First-principles data

With DFT-PBEsol, we obtain for hexagonal Zr7Nb2 (P-6m2, hexagonal) (keeping the Ti7Nb2 lattice) an electronic DOS in a window of about ±0.2 eV centered on the Fermi energy of 1.067 states/eV per atom.
With SevenNet-0 (machine-learned potential), we obtain for trigonal Nb2WCN2 (P3m1, trigonal) a K0 of 268 GPa.
Calculations on a sheet of GaSbBr6 (+3% in-plane biaxial strain) with DFT-PBE yield an ionization energy of 6.8 eV.
Calculations on tetragonal Ba3HfPb2O9 (P4/mmm, tetragonal) with DFT-PBEsol yield a computed Eg of 0.0 eV.
Calculations on BaSrZr2O6 (P4/mmm) with PET-MAD-S 1.6 (machine-learned potential) yield a V/N of 15 Å^3/atom.
With PET-MAD-S 1.6 (machine-learned potential), we obtain for rock-salt ScBi (-0.5% [111] uniaxial strain) (remark: without LO-TO splitting) a highest-frequency Γ mode without LO–TO splitting of 181 cm-1.
Calculations on Ruddlesden–Popper Ca3Mn2O7 (Cmc21, orthorhombic) with DFT (LDA) yield a maximum local spin moment of 2.804 Bohr magnetons.
With DFT (r2SCAN), we obtain for Sr3Ni2MoO9 (P63/mmc) a maximum local spin moment of 1.080 Bohr magnetons.
Calculations on cubic PtTl4 (Im-3m, cubic) (under 3 GPa pressure) with DFT (r2SCAN) yield a unit cell dimension a of 6.498 Å, a ρ_calc of 12.26 g cm⁻³, a ⟨dNN⟩ of 2.814 Å, a minimum first-shell distance around Tl of 2.814 Å, a maximum distance from Tl to its first-shell neighbors of 2.814 Å and a relative volume variation of -6.108 %.
With DFT-PBEsol, we obtain for orthorhombic Pb2AlNbO6 (Pmm2, orthorhombic) a ρ_calc of 8.586 g cm⁻³, a ⟨dNN⟩ of 2.036 Å, a unit cell dimension a of 3.926 Å, a lattice constant b of 7.803 Å, a c-axis length of 3.979 Å and an average distance from the Al site to its 6 nearest neighbors of 1.960 Å.
Calculations on MnCo3Ni (R3m) with PET-OMat-S (machine-learned potential) yield a minimum optical phonon frequency ω_min at the Γ point (imaginary modes negative) of 91.63 cm-1.
With DFT-PBEsol, we obtain for SiGeN2O (P21) a minimum first-shell distance around N of 1.729 Å and a maximum distance from N to its first-shell neighbors of 1.836 Å.
Calculations on rhombohedral LaLuO3 (R-3c, rhombohedral) (under 8 GPa pressure) with DFT-PBEsol yield a me* of 0.68 m_e.
Calculations on InGa2AlP4 (P-4m2) (+4.5% uniaxial strain along [001]) with PET-OMat-S (machine-learned potential) yield an energy difference ΔE with respect to the unstrained lattice of 11.56 meV per atom and a uniaxial tensile stress (negative in compression) of 3.874 GPa.
Calculations on tetragonal HfMn4Al8 (I4/mmm, tetragonal) (shear strain of +2.25% between the [110] and [001] directions) with DFT-PBE yield a ⟨dNN⟩ of 2.540 Å, a minimum first-shell distance around Al of 2.488 Å and a maximum distance from Al to its first-shell neighbors of 3.193 Å.
With DFT-PBEsol, we obtain for tetragonal GeSiO4 (I-4, tetragonal) (+1.2% (110) biaxial strain) an energy difference ΔE with respect to the unstrained lattice of 0.616 meV per atom and a mean in-plane stress σ∥ (positive = tensile) of 0.819 GPa.
With DFT-PBEsol, we obtain for monoclinic Au2In2SeS3 (C2, monoclinic) a me* of 0.40 m_e.
With DFT-PBEsol, we obtain for rhombohedral PbAl2SnO6 (R32, rhombohedral) (under 7.5 GPa pressure) a computed Eg of 0.0 eV.
With PW91, we obtain for orthorhombic SrCaTi2O6 (Cmcm, orthorhombic) ((001) plane strained biaxially by +2%, remaining dimensions unchanged) (remark: doubtful) a me* of 0.73 m_e.
With PBE+D3(BJ), we obtain for orthorhombic CuAlF4 (Cmmm, orthorhombic) (under 1 GPa pressure) (remark: without LO-TO splitting) a highest-frequency Γ mode without LO–TO splitting of 647 cm-1.
With MACE-MPA-0 (machine-learned potential), we obtain for tetragonal Co2FeCd (P4/mmm, tetragonal) a V/N of 14 Å^3/atom.
Calculations on tetragonal W2TeO9 (P4/mmm, tetragonal) with DFT-PBEsol yield an electronic DOS in a window of about ±0.4 eV centered on the Fermi energy of 0.211 states/eV per atom.
When TaC (Fm-3m) is measured, the volume is 11.04 Å³/atom (diffraction). Calculations on rock-salt TaC (Fm-3m) with DFT (r2SCAN) yield a V/N of 11 Å^3/atom.
With DFT (r2SCAN), we obtain for a sheet of HfS2 a hole effective mass mh* harmonically averaged over directions of 0.270 m_e.
With DFT-PBEsol, we obtain for orthorhombic MgZnSiO4 (Imma, orthorhombic) a maximum distance from Zn to its first-shell neighbors of 2.154 Å.
Calculations on monoclinic Li2TaNbO6 (C2, monoclinic) (+1% [010] uniaxial strain) with DFT-PBE yield a me* of 1.86 m_e.
With DFT-PBE, we obtain for CaNiAs (I41md) a magnetic moment per atom of 0.0 μB per atom.
Calculations on rhombohedral MoAg (R-3m, rhombohedral) with MACE-MPA-0 (machine-learned potential) yield a Hill shear modulus of 25.15 GPa, an E_Hill of 71.45 GPa, a c11 of 218.0 GPa, a c12 of 175.6 GPa, a c13 of 82.83 GPa and a c33 of 237.0 GPa.
Calculations on orthorhombic TiCoGe2 (Pmn21, orthorhombic) with DFT-PBE yield a V/N of 15 Å^3/atom.
Calculations on cubic HgHF (F-43m, cubic) with PBE+rVV10L yield a minimum optical phonon frequency ω_min at the Γ point (imaginary modes negative) of -317.3 cm-1.
Calculations on rhombohedral Li2ZrTeO6 (R3, rhombohedral) with revTPSS yield a computed direct band gap of 3.389 eV.
With MACE-MPA-0 (machine-learned potential), we obtain for D022 TaAl3 a K0 of 161 GPa.